Calculated properties

ZrTiN (Pmn21) was studied in PET-OMat-S (machine-learned potential), where its E_form equals -1.28 eV per atom.
Pd2In3 (P-3m1) was studied in PBE (remark: doubtful: it includes the strain energy of another functional's geometry), where its E_form equals -0.45 eV per atom. In experiments on it, the formation enthalpy is -285 kJ/mol (300 K, high-temperature direct drop calorimetry).
YGa6 (Pm-3m) was studied in PBEsol, where its E_form equals 0.48 eV per atom.
beta-AgI (P6_3mc) was studied in revTPSS (remark: doubtful: it includes the strain energy of another functional's geometry), where its E_form equals -0.17 eV per atom. As measured, it has a formation enthalpy of -62 kJ/mol (hexagonal, 298 K).